NbW₂CN₂ (space group No. 187), +2.4% strain along [0001], no Poisson relaxation | LDA | density of states within about 0.2 eV of the Fermi level 0.307 states/eV per atom | energy relative to the unstrained cell 15.02 meV/atom | uniaxial stress, positive in tension 19.55 GPa
AlB2-type yttrium diboride | PBEsol | density of states within about 0.2 eV of the Fermi level 0.330 states/eV per atom | mean Fermi velocity 6.008 10⁵ m/s | shear modulus (Hill average) 161.0 GPa | Young's modulus (Hill average) 368.7 GPa | elastic constant C11 382.3 GPa | elastic constant C12 47.22 GPa
Mg6N2PSb (space group P4/mmm) | SevenNet-0 (machine-learned potential) | volume 15.7 Å³/atom
K2O6BrCl (space group R3m), +2.4% uniaxial strain along [1-100] | PET-OMAD-S+D3(BJ) (machine-learned potential) | energy relative to the unstrained cell 0.511 meV/atom | uniaxial stress, positive in tension 0.240 GPa
Ba2SrTi3O9 (space group Cmmm), -2.25% uniaxial strain along [001], other dimensions held | PBE (remark: doubtful) | hole mass (harmonic mean over directions) 1.189 m_e
full-Heusler Co₂ZrGa | PBEsol | bulk modulus 183 GPa
CdI2-type MgBr2 (space group P-3m1) | PET-OMat-S+D3(BJ) (machine-learned potential) | elastic constant C44 5.34 GPa | Poisson's ratio (Hill average) 0.291
lanthanum yttrium oxide (space group No. 156), +2.4% (0001) biaxial strain | PBEsol (remark: doubtful) | hole mass (harmonic mean over directions) 1.198 m_e
BaSrSn intermetallic (space group No. 44) | PBE | density 4.448 g/cm³ | mean distance to the nearest neighbour 3.518 Å | lattice constant a 5.169 Å | lattice constant b 5.315 Å | lattice constant c 18.68 Å | mean distance from the Sn site to its 9 nearest neighbours 3.680 Å
h-boron nitride, P = 0.5 GPa | LDA | computed band gap 3.36 eV [observed: BN (hexagonal, P63/mmc) at ambient pressure: band gap = 6.4 eV (approximate)]
HfGe₂SiO₈ (space group No. 143) | PBE | volume 19.9 Å³/atom
Zr3SnS8, sheet | PET-OMat-S+D3(BJ) (machine-learned potential) | formation energy -1.25 eV/atom
RbLuAsI (space group No. 160) | PBEsol | electron effective mass 0.70 m_e
ordered Zr₀.₂₅Ti₁.₇₅N (space group No. 38), uniaxial strain ∥ [001]: -3% | PET-MAD-S 1.6 (machine-learned potential) | energy relative to the unstrained cell 13.71 meV/atom | uniaxial stress, positive in tension -11.81 GPa
GeSc₄Te₇ (space group No. 164) | rev-vdW-DF2 | hole mass (harmonic mean over directions) 0.373 m_e
LiNbO3-type zinc metastannate | PBE | volume 11.9 Å³/atom
Co₁₀Pd₅Ni intermetallic (space group No. 6), uniaxial strain ∥ [001]: +2% | PBEsol | magnetic moment 1.28 μB/atom
ordered Ge₀.₇₅Sn₀.₂₅ (space group No. 164), +0.8% (0001) biaxial strain | PBEsol | energy relative to the unstrained cell 1.267 meV/atom | mean in-plane stress, positive in tension 1.067 GPa
beta-InSe (space group P63/mmc), +0.8% biaxial strain in the (0001) plane | r²SCAN+D4 (remark: without LO-TO splitting) | highest zone-center phonon 224 cm-1 [observed: unstrained InSe (P63/mmc): highest zone-centre phonon = 226.7 cm⁻¹ (single crystal, Raman)]
VMoGeSi₃ (space group No. 38) | PET-MAD-S 1.6 (machine-learned potential) | formation energy -0.31 eV/atom
titanium cobalt nickel silicide (Ti₃Co₂NiSi₃) (space group No. 38) | PBEsol | longest distance from Ti to its first shell of neighbours 3.104 Å
beryllium cobalt germanide (BeCo₂Ge) (space group No. 225) | PBE | computed band gap 0.00 eV
lead aluminum titanium oxide (PbAl₂TiO₆) (space group No. 123) | PBEsol (remark: doubtful) | electron effective mass 1.13 m_e
anatase-type tin dioxide, uniaxial strain ∥ [001]: +2% | LDA | energy relative to the unstrained cell 2.059 meV/atom | uniaxial stress, positive in tension 2.646 GPa
rubidium copper titanium nitride (RbCuTiN₂) (space group No. 115), uniaxial strain ∥ [100]: +3% | PBEsol | electron effective mass 0.42 m_e
Ga (space group I-43d), +1% biaxial strain in the (111) plane | PBE | computed band gap 0.00 eV [observed: unstrained Ga (phase not stated): band gap = 0 eV (a metal, no gap)]
WMoS2Te2 (space group P-6m2), at 6 GPa | LDA | lowest optical phonon at the zone centre (negative if imaginary) 44.56 cm⁻¹
Ti3Zn5 (space group P4/mmm) | PBEsol | formation energy -0.20 eV/atom
AlBN2 (space group P3m1), -3% uniaxial strain along [11-20], other dimensions held | HSEsol | computed smallest direct gap 6.491 eV
NaCa₄AsO₃ (space group No. 187) | RPBE | electron effective mass 0.36 m_e
GeSi2N4 (space group P21/m), -0.5% biaxial strain in the (010) plane | PBEsol | hole mass (harmonic mean over directions) 1.091 m_e
barium scandium tin oxide (BaSc₂SnO₆) (space group No. 123) | PBEsol | formation energy -2.44 eV/atom